{"compound": "PdFe8", "space_group": "I4/mmm, no. 139", "method": "vdW-DF2", "net magnetization [Bohr magnetons per atom]": 2.32}
{"compound": "MoFe8", "space_group": "I4/mmm, no. 139", "system": "at the lattice parameters of MoCr8", "method": "r²SCAN", "remark": "doubtful", "net magnetization [Bohr magnetons per atom]": 2.04}
{"compound": "L10 CoPt", "space_group": "P4/mmm, no. 123", "system": "uniaxially strained by +2% along [001]", "method": "revTPSS", "net magnetization [Bohr magnetons per atom]": 1.14, "lab value": "unstrained CoPt (P4/mmm): net moment 1.2 μB/atom"}
{"compound": "FePd2Cu", "space_group": "P4/mmm, no. 123", "system": "uniaxially strained by -1.5% along [001]", "method": "rev-vdW-DF2", "net magnetization [Bohr magnetons per atom]": 0.87}
{"compound": "VS2", "space_group": "R-3m, no. 166", "system": "+0.8% isotropic strain within the (0001) plane", "method": "HSE06+D3(BJ)", "net magnetization [Bohr magnetons per atom]": 0.33}
{"compound": "Hf2Mn3Fe", "space_group": "R-3m, no. 166", "method": "optB86b-vdW", "net magnetization [Bohr magnetons per atom]": 0.53}
{"compound": "NbTiFe", "space_group": "Imma", "method": "revTPSS", "net magnetization [Bohr magnetons per atom]": 0.32}
{"compound": "Sc3VO4Cl4", "space_group": "Fmm2, no. 42", "method": "HSE06+D3(BJ)", "net magnetization [Bohr magnetons per atom]": 0.17}
{"compound": "TiAg", "space_group": "Pmma, no. 51", "system": "(010) in-plane biaxial strain of +2.4%, no out-of-plane cell relaxation", "method": "LAK", "net magnetization [Bohr magnetons per atom]": 0.70}
{"compound": "La2CoIrGe2", "space_group": "P-4m2", "method": "r²SCAN", "net magnetization [Bohr magnetons per atom]": 0.11}
{"compound": "NbCoAg", "space_group": "P6_3/mmc, no. 194", "method": "r²SCAN+SOC", "net magnetization [Bohr magnetons per atom]": 0.42}
{"compound": "LaMnSbO6", "space_group": "P312, no. 149", "system": "-3% isotropic strain within the (10-10) plane", "method": "PBEsol+SOC", "net magnetization [Bohr magnetons per atom]": 0.33}